Computed values

Cs2LiAlI6 (P4/mmm) was studied in PET-MAD-S 1.6 (machine-learned potential) (remark: without LO-TO splitting), where its top optical phonon equals 334 cm-1.
trigonal tellurium (P3121) was studied in PBE (remark: without LO-TO splitting), where its top optical phonon equals 130 cm-1. As measured, it has a highest zone-centre phonon of 142 cm⁻¹ (crystalline tellurium, Raman scattering).
monoclinic C7Ta4WZr2 (Cm) was studied in PET-MAD-S 1.6 (machine-learned potential) (remark: without LO-TO splitting), where its top optical phonon equals 639 cm-1.
Within PET-OMAD-S (machine-learned potential), monoclinic GeO12Si2Sn3 (P2) (remark: without LO-TO splitting) is found to have a top optical phonon of 994 cm-1.
monoclinic LiPSe2 (Cm) was studied in MACE-MPA-0+D3(BJ) (machine-learned potential) (remark: without LO-TO splitting), where its top optical phonon equals 352 cm-1.
Within PET-OMat-S (machine-learned potential), Mg3NiC4 (Immm) (remark: without LO-TO splitting) is found to have a top optical phonon of 1408 cm-1.
hexagonal ReB2 (P63/mmc) was studied in r2SCAN (remark: without LO-TO splitting), where its top optical phonon equals 800 cm-1.
Within PET-MAD-S 1.6 (machine-learned potential), trigonal Al2C2Hf3Ti (P3m1) (remark: without LO-TO splitting) is found to have a top optical phonon of 621 cm-1.
Within SevenNet-l3i5 (machine-learned potential), hexagonal MoSn2 (P6222) (-1.6% (0001) biaxial strain) (remark: without LO-TO splitting) is found to have a top optical phonon of 181 cm-1.
Within MACE-MPA-0 (machine-learned potential), orthorhombic GeO8Si3 (Immm) (at 4 GPa) (remark: without LO-TO splitting) is found to have a top optical phonon of 914 cm-1.
Within LDA, FeSi-type OsSi (P213) (remark: without LO-TO splitting) is found to have a top optical phonon of 482 cm-1.
Eu2SeTe (P4/mmm) was studied in MACE-MPA-0 (machine-learned potential) (remark: without LO-TO splitting), where its top optical phonon equals 138 cm-1.
monoclinic B4CoCrNi2 (Pm) was studied in SevenNet-l3i5 (machine-learned potential) (remark: without LO-TO splitting), where its top optical phonon equals 754 cm-1.
Within CHGNet 0.3.0 (machine-learned potential), B1 lead(II) telluride (+1.2% strain applied along the [001] axis) (remark: without LO-TO splitting) is found to have a top optical phonon of 25 cm-1. As measured, unstrained PbTe (Fm-3m) has a highest zone-centre phonon of 31.69 cm⁻¹ (300 K, zone-centre TO phonon).
rhombohedral AlInO3 (R3m) (-0.8% strain applied along the [0001] axis) was studied in PBE (remark: without LO-TO splitting), where its top optical phonon equals 639 cm-1.
Sr2CrTiO6 (Fm-3m) was studied in SevenNet-0 (machine-learned potential) (remark: without LO-TO splitting), where its top optical phonon equals 698 cm-1.
Within PBE+D3(BJ), hexagonal AsFRe (P-6m2) (remark: without LO-TO splitting) is found to have a top optical phonon of 349 cm-1.
In2CS (P3m1) was studied in PET-OMAD-S (machine-learned potential) (remark: without LO-TO splitting), where its top optical phonon equals 522 cm-1.
Within MACE-MPA-0 (machine-learned potential), tetragonal C2Co3Mg2Pt3 (P-4m2) (remark: without LO-TO splitting) is found to have a top optical phonon of 577 cm-1.
rhombohedral HfO6Pb2Zr (R3m) was studied in SevenNet-0 (machine-learned potential) (remark: without LO-TO splitting), where its top optical phonon equals 768 cm-1.
Within PBE+D3(BJ), hexagonal Ga2SSe (P-6m2) (remark: without LO-TO splitting) is found to have a top optical phonon of 341 cm-1. In experiments on GaSe0.5S0.5 (alloy, layered hexagonal, P63/mmc), the highest zone-centre phonon is 340 cm⁻¹ (Raman spectroscopy).
Within PET-OMat-S (machine-learned potential), rhombohedral BiGaZn6 (R-3m) (remark: without LO-TO splitting) is found to have a top optical phonon of 162 cm-1.
Within PBEsol, orthorhombic AlInN2 (Pmn21) (remark: without LO-TO splitting) is found to have a top optical phonon of 721 cm-1.
2H-tin(IV) sulfide (P-3m1) was studied in LDA (remark: without LO-TO splitting), where its top optical phonon equals 337 cm-1. When SnS2 (P-3m1) is measured, the highest zone-centre phonon is 339 cm⁻¹ (single crystal, room-temperature far-infrared reflectivity).
Within r2SCAN, FeB-type titanium monosilicide (+3% strain applied along the [001] axis) (remark: without LO-TO splitting) is found to have a top optical phonon of 458 cm-1.
rhombohedral CuFeO6Zr2 (R3) was studied in rigid-ion Morse (force field) (remark: without LO-TO splitting), where its top optical phonon equals 826 cm-1.
trigonal IrTe2 (iridium ditelluride) (P-3m1) (+3% (0001) biaxial strain) was studied in PBE+D3(BJ) (remark: without LO-TO splitting), where its top optical phonon equals 169 cm-1.
Within PET-OMat-S (machine-learned potential), monoclinic CrO6Se2 (P21/c) (remark: without LO-TO splitting) is found to have a top optical phonon of 964 cm-1.
Within PET-OMAD-S (machine-learned potential), tetragonal Cd2HgTe3 (I-4m2) (-1.6% (001) biaxial strain) (remark: without LO-TO splitting) is found to have a top optical phonon of 151 cm-1.
rhombohedral KLuS2 (potassium lutetium sulfide) (R-3m) (at 1 GPa) was studied in PBEsol (remark: without LO-TO splitting), where its top optical phonon equals 288 cm-1. As measured, KLuS2 (R-3m) at ambient pressure has a highest zone-centre phonon of 287 cm⁻¹ (single crystal, 300 K, Raman).
trigonal Mg4S2SeTe (P3m1) was studied in PBE (remark: without LO-TO splitting), where its top optical phonon equals 375 cm-1.
Within PBE+D3(BJ), rhombohedral As2PbSi (R3m) (under biaxial strain of +1.5% in the (0001) plane, other dimensions fixed) (remark: without LO-TO splitting) is found to have a top optical phonon of 427 cm-1.